Calculated properties

Task: estimate the PBEsol, for the best-conducting or the mean polarisation result for cubic Th3PbC (space group Pm-3m, #221) (wavelength: 450, thickness: 10).
Answer: energy of the lowest plasmon for the best-conducting or the mean polarisation 8.30 eV

In experiments on HfGa (Pbcm), the volume is 18.35 Å³/atom (diffraction).
Task: estimate the r2SCAN result for HfGa (space group Cmcm).
Answer: volume 18 Å³ per atom

Q: What does Boltzmann equation in PET-MAD, on a structure that the potential relaxed and DFT didn't give for rhombohedral CuRhO2 (space group R-3m, #166) (temperature: 300)?
A: The share of the lattice thermal conductivity that is tunnelling between modes at 300 K by the Boltzmann equation in a learned potential is 0.0 %, the share of the heat-carrying phonons' scattering that is by four-phonon collisions at 300 K by the Boltzmann equation in a learned potential is 20 % and the free path beyond which half of the heat is carried at 300 K by the Boltzmann equation in a learned potential is 59.1 nm.

Task: estimate the r2SCAN result for AgAuBr2 (space group C2/m).
Answer: density-of-states mass of the electrons 0.92 mₑ, electron mass in the lightest direction 0.32 mₑ, electron mass in the heaviest direction 2.04 mₑ, electrons' distance to the next band at their edge 1.52 eV, density-of-states mass of the holes 1.10 mₑ and hole mass in the lightest direction 0.46 mₑ